Within r2SCAN+U+rVV10 with independent particles and r2SCAN+U+rVV10's gap, at 589 nm, orthorhombic CuGeO3 (r2SCAN+U+rVV10 relaxed structure) is found to have a refraction index of 2.07 and a linear birefringence of 0.210.

Within RPBE, α-MoO4Zn (remark: it relaxed far from the starting structure; of the electrons alone, at long wavelengths) is found to have a refraction index of 1.86 and a linear birefringence of 0.0930.

sapphire (Al2O3) was studied in revPBE (remark: of the electrons alone, at long wavelengths), where its refraction index equals 1.81 and its linear birefringence equals 0.00864. Experimentally, Al2O3 (R-3c) has a refractive index of 1.76 (sapphire, visible) and a size of the birefringence of 0.008 (sapphire, single crystal, at 1053 nm).

BrNaO3 (space group P213, #198) was studied in DFT (PBE) (remark: of the electrons alone, at long wavelengths), where its refraction index equals 1.64 and its linear birefringence equals 0.000. In experiments on BrNaO3 (P213), the refractive index is 1.6168 (cubic, at 589 nm).

Within r2SCAN+D3, alpha-SSn (remark: of the electrons alone, at long wavelengths) is found to have a refraction index of 3.51 and a linear birefringence of 0.275. Measurements on SSn (Pnma) find a refractive index of 3.6 (single crystal, doped, infrared reflectivity).

Within hybrid DFT (HSE06), ordered Ba0.6Sr0.4TiO3 (space group C2/m, #12) (remark: of the electrons alone, at long wavelengths) is found to have a refraction index of 2.30 and a linear birefringence of 0.00302. In the lab, Ba0.6Sr0.4TiO3 (alloy, Pm-3m) shows a refractive index of 2.2 (film, at 790 nm).

Within r2SCAN0, BaEr2O5Zn (space group Pnma, #62) (remark: of the electrons alone, at long wavelengths) is found to have a refraction index of 1.95 and a linear birefringence of 0.0125.

frankdicksonite (BaF2) was studied in RPBE (remark: of the electrons alone, at long wavelengths), where its refraction index equals 1.51 and its linear birefringence equals 0.000. In experiments on it, the refractive index is 1.48.

Within DFT (PBE), Y-211 (BaCuO5Y2) (remark: of the electrons alone, at long wavelengths) is found to have a refraction index of 2.50 and a linear birefringence of 0.468.

MgO was studied in r2SCAN0 (remark: of the electrons alone, at long wavelengths), where its refraction index equals 1.68 and its linear birefringence equals 0.000. Experimentally, it has a refractive index of 1.74 (mean index).

tetragonal spinel LiZnNbO4 (space group P4322) was studied in DFT (PBEsol) (remark: of the electrons alone, at long wavelengths), where its refraction index equals 2.15 and its linear birefringence equals 0.0471.

Within r2SCAN0, CsCl-type CsI (space group Pm-3m) (remark: of the electrons alone, at long wavelengths) is found to have a refraction index of 1.73 and a linear birefringence of 0.000. As measured, it has a refractive index of 1.74.